formula, space group, system, method, remark, result, experimental value
Al₃InNAs₃, Pmm2, -, DFT-PBEsol, -, average volume per atom 20 Å³ per atom, -
Mg2ZnHgTe4, Pm, -, revM11, -, calculated electronic band gap 6.0 eV, -
intermetallic Sc₅AuAg₄, P4/mmm, -, MS1, -, formation energy -0.5 eV atom⁻¹, -
silver manganese tin sulfide (Ag₂MnSnS₄), I4̄, -, mBEEF, -, directionally averaged hole effective mass (harmonic mean) 0.636 m₀; largest on-site spin moment 4.305 Bohr magnetons, -
PtGe₄S₂Te₃, Cm, -, SevenNet-l3i5 (machine-learned potential), -, lowest optical phonon frequency at Γ (imaginary shown as negative) 26.46 cm^-1, -
titanium cadmium iodide (Ti₂CdI₄), C2/m, "+1.6% (001) biaxial strain, out-of-plane dimension fixed", SOGGA, -, strain-induced change in total energy 1.772 meV per atom; average in-plane stress (tensile positive) 0.690 GPa, -
barium copper bismuth sulfide (BaCuBiS₃), P2₁/m, +0.75% uniaxial deformation along [010], DFT-r2SCAN, doubtful, directionally averaged hole effective mass (harmonic mean) 1.673 m₀, -
C₂Br₃N, P2₁/c, P = 1.5 GPa, HSE06+D3(BJ), -, calculated minimum direct band gap 4.446 eV, -
VAu2, Cmcm, +2.4% biaxial strain in the (010) plane, DFT-r2SCAN, doubtful, strain-induced change in total energy 15.90 meV per atom; average in-plane stress (tensile positive) 5.884 GPa, -
P₂O₂Se, I4/mmm, -, MS0, -, mean density of states in a window of roughly ±0.2 eV centred on EF 0.123 states/eV per atom, -
intermetallic ScMnIr, Imma, -, PET-OMat-S (machine-learned potential), doubtful: it relaxed to a cell whose proportions differ from the given one's by over 8%, average volume per atom 16 Å³ per atom, -
Al₂MgSiO₆, R3, -, DFT-r2SCAN, -, formation energy -3.2 eV atom⁻¹, -
SnH₃Cl, Cmc2₁, -, rVV10, doubtful, directionally averaged hole effective mass (harmonic mean) 1.466 m₀, -
C18H12N4, P-1, at 0.5 GPa, r2SCAN+D3(BJ), -, cell parameter a 6.303 angstrom; b lattice parameter 7.398 angstrom; unit-cell edge length c 7.908 angstrom; volumetric mass density 1.376 g cm⁻³; average nearest-neighbor distance 1.140 angstrom; shortest bond length from C to its first coordination sphere 1.081 angstrom, "C18H12N4 (P-1): a = 6.389, b = 7.608, c = 8.311 Å (single crystal, 295 K, single-crystal X-ray diffraction, on the paper's own axes)"
Nb₆HfC₂N₅, Imm2, -, DFT-PBEsol, -, average volume per atom 11 Å³ per atom, -
Sr8SnPbO12, R-3, +1% uniaxial strain along [11-20], PET-MAD-S 1.6+D3(BJ) (machine-learned potential), -, average volume per atom 16 Å³ per atom, -